Within GGA-PBEsol, Ir (space group P63/mmc) is found to have a calculated band gap of 0.00 eV. Experimentally, Ir (Fm-3m) has a band gap of 0 eV (a metal, no gap).
YAl3B2N6 (space group P3m1) was studied in GGA-PBE (remark: doubtful: it relaxed to a cell whose proportions differ from the given one's by over 8%), where its N(E) within ~0.4 eV of E_F equals 0.402 states/eV per atom.
A sheet of NiO (+0.75% biaxial strain in its plane) was studied in LDA, where its net magnetic moment μ equals 0.41 μ_B/atom.
A 2D sheet of ordered ZrSe1.5S1.5 was studied in r²SCAN (remark: doubtful), where its electron affinity equals 4.76 eV.
A sheet of Mo2SSe3 (+4% uniaxial strain along a shortest lattice vector) was studied in Stillinger-Weber (force field) (remark: without LO-TO splitting), where its top zone-centre optical mode equals 469 1/cm.
GeTi3O8 (space group Cmmm) was studied in PW91, where its calculated minimum direct band gap equals 1.479 eV.
Within GGA-PBEsol, Ga2AlP2As (space group P3m1) is found to have a hole effective mass m_h* harmonically averaged over directions of 0.184 m0, an isotropic shear modulus μ (Hill approximation) of 47.36 GPa, an aggregate Young's modulus Y (VRH) of 118.8 GPa, an elastic stiffness constant C11 of 152.4 GPa and an elastic stiffness constant C12 of 49.13 GPa.
Ba3SrNi4F16 (space group Cm) was studied in PBE+U, where its volume per atom equals 14.9 Å³/atom.
Within PBE+D3, CsAgF2 (space group P4/mmm) is found to have a calculated minimum direct band gap of 2.024 eV.
Within MACE-MPA-0 (machine-learned potential), VRuNb2O8 (space group Immm) is found to have a volume per atom of 11.5 Å³/atom.
Within GGA-PBE, Hg2ZnTe3 (space group C2) (remark: without LO-TO splitting) is found to have a top zone-centre optical mode of 183 1/cm.
Within GGA-PBE, Ca4ZnO5 (space group I4/mmm) (-1.5% axial strain in the [001] direction) is found to have a mean transverse strain ε_trans of 0.401 %.